Computed values

Sc4GaN5 (Immm); GGA-PBEsol (remark: without LO-TO splitting); top optical phonon: 658 cm-1
GdScO3 (Pnma), +3% uniaxial strain along [100], other dimensions held; rigid-ion Morse (force field) (remark: without LO-TO splitting); top optical phonon: 691 cm-1; vs observed: unstrained GdScO3 (Pnma): highest zone-centre phonon 669 cm⁻¹ (single crystal, polarized Raman scattering at room temperature)